HSEsol run on orthorhombic germanium selenide, Be substituting for Ge, 1 out of 16 finished: calculated maximum gap around the Fermi energy = 1.438 eV, calculated energy separation between the highest filled and lowest empty states = 1.438 eV [measured: undoped GeSe (Pnma): band gap = 1.0 eV (single crystal, optical absorption)]